Calculated properties

We ran r²SCAN on Ti8N7 (Fm-3m) and found that its volume is 10.1 Å³/atom.
When tetragonal zirconium germanate (ZrGeO$_{4}$) (No. 141) is calculated with r²SCAN, the volume is 11.8 Å³/atom. Experimentally, ZrGeO4 (I41/a) has a volume of 10.41 Å³/atom (diffraction).
We ran r²SCAN on tetragonal lithium metaborate and found that its volume is 7.1 Å³/atom. Measurements on LiBO2 (P21/c) find a volume of 9.26 Å³/atom (diffraction).
We ran r²SCAN on Sc2TiIr5B2 (P4/mbm) and found that its volume is 13.6 Å³/atom.
When monoclinic Ni$_{4}$Pu (No. 12) is calculated with r²SCAN, the volume is 13.6 Å³/atom. Measurements on it find a volume of 13.89 Å³/atom (diffraction).
When tetragonal Co$_{3}$RuSc$_{4}$ (No. 123) is calculated with r²SCAN, the volume is 15.8 Å³/atom.
We ran HSE on CuIn2AsS2 (I-4m2) and found that its volume is 23.8 Å³/atom.
When Mn5Si3-type Si$_{3}$Y$_{5}$ is calculated with r²SCAN, the volume is 24.8 Å³/atom.
When cubic Ba$_{6}$S$_{8}$Zr (No. 225) is calculated with HSE, the volume is 32.9 Å³/atom.
When CuAl2AsSe2 (I-4m2) is calculated with r²SCAN+rVV10, the volume is 21.8 Å³/atom.
When monoclinic ordered CuGaTe$_{1.5}$Se$_{0.5}$ (No. 5) is calculated with HSE, the volume is 26.2 Å³/atom.
When tetragonal ordered Mg$_{0.25}$Hg$_{0.25}$Zn$_{0.5}$Se (No. 121) is calculated with r²SCAN, the volume is 25.1 Å³/atom.